When MoCr3Rh4 (I4/mmm) is calculated with PBEsol+DMFT (remark: not the ground state), the largest paramagnetic-state d-shell local moment at long times is 0.839 Bohr magnetons, the largest instantaneous d-shell magnetic moment is 2.239 Bohr magnetons and the m*/m_band is 1.572.
Experimentally, MoSi2 (I4/mmm) has a volume of 13.42 Å³/atom (diffraction). When MoSi2 (molybdenum disilicide) (Pnma) is calculated with r²SCAN+SOC, the V/N is 14.1 Å^3/atom.
When the Pt_Ir defect in IrNi3 (P4/mmm) (1 in 8) is calculated with r²SCAN, the energy of substitution is -0.26 eV.
When the Rh_Nb defect in NbO (niobium monoxide) (Pm-3m) (8.33% Rh) is calculated with r²SCAN, the mean density of states in a window of roughly ±0.4 eV centred on E_F is 0.369 states/eV per atom, the spin polarisation of the electronic states near the Fermi level is 2.08 %, the total magnetic moment per cell is 1.138 Bohr magnetons and the maximum atom-resolved spin moment is 0.923 Bohr magnetons.
When the (001) facet of WPd12 (Im-3) (7.3 Å film) is calculated with r²SCAN+SOC, the E_vac − E_F is 4.91 eV.
When the (110) facet of Ge5Si (C2/m) (7.6 Å film, hydrogen-capped) is calculated with PET-OMAD-S (machine-learned potential), the surface energy γ relative to the bulk crystal and gas-phase H2 is 0.361 J m⁻².
We ran r²SCAN+rVV10 on Sb2STe2 (Pm) (remark: doubtful: the gap is so narrow that the bands may be inverted) and found that its orientationally averaged effective hole mass (harmonic average) is 0.123 m_e.
When the (110) facet of Ag7Cu (P4/mmm) (8.1 Å film) is calculated with PET-OMAD-S (machine-learned potential), the specific surface energy is 1.18 J m⁻².